Calculated properties

| compound | symmetry | system | functional | result | observed |
|---|---|---|---|---|---|
| hexagonal niobium monotelluride | P-6m2 | - | r2SCAN+rVV10 | magnetization M 0.00 μB per atom | - |
| LiBiF6 | R-3 | - | HSE06+D3 | calculated band-gap energy 5.46 eV | - |
| LaCdPTe | P3m1 | - | DFT (r2SCAN) | volume per atom 30.4 A^3/atom | - |
| rhombohedral lanthanum copper oxide LaCu31O48 | R3 | - | r2SCAN+U | ΔH_f -0.56 eV/atom | - |
| trigonal yttrium copper telluride YCuTe2 | P-3m1 | - | hybrid DFT (HSE06) | calculated smallest direct gap 1.94 eV; calculated E_g (with SOC) 1.29 eV | YCuTe2 (low-temperature trigonal, P-3m1): band gap = 0.6 eV (ceramic) |
| mullite-type Bi2Ga4O9 | - | - | r2SCAN+rVV10 | electron band mass 0.64 mₑ | - |
| monoclinic Ba22BiS56Th8Tl | Cm | - | r2SCAN+rVV10 | volume per atom 28.1 A^3/atom | - |
| Nb2ZnN | Cmcm | (150) surface | DFT (r2SCAN) | surface energy σ 1.77 J m⁻² | - |
| monoclinic CuHfKSe2Te | C2/m | - | hybrid DFT (HSE06) | calculated band-gap energy 0.48 eV | - |
| orthorhombic Ge2SSe | Pmc21 | - | DFT (r2SCAN) | bulk elastic modulus 23 GPa | - |
| tetragonal Ba8O21Ti6 | P4/nmm | - | r2SCAN+U+rVV10 | weighted surface energy of the Wulff shape 0.82 J m⁻²; proportion of the equilibrium particle surface occupied by the dominant facet type 55 %; Wulff shape flatness 2.3; elongation of the Wulff shape 1; sphericity (Wulff construction) 0.79; formation energy at a particle size of 5 nm -3.196 eV/atom | - |
| rhombohedral scandium hafnium tantalum nitride Sc3Hf4TaN8 | R-3m | - | DFT (r2SCAN) | volume per atom 11.3 A^3/atom | - |
| monoclinic Hf2N2Po | C2/c | start: r²SCAN | GW (G0W0 from r2SCAN) | calculated band-gap energy 1.78 eV | - |
| trigonal Ca3Ga3O14SbSi2 | P321 | - | DFT (r2SCAN) | ΔH_f -2.68 eV/atom | - |
| rhombohedral intermetallic Ta3Au | R-3m | (13-41) slab | DFT (r2SCAN) | work function 4.25 eV | - |
| tetragonal Ca2O7SbTa | P-4m2 | ion: O, by: vacancy, directions: 1 | r2SCAN (on a learned potential's structures, which DFT didn't relax again where its forces were small, with any size correction from that potential's own relaxations) | migration energy for vacancy-mediated O diffusion along the most favorable pathway 3.47 eV | - |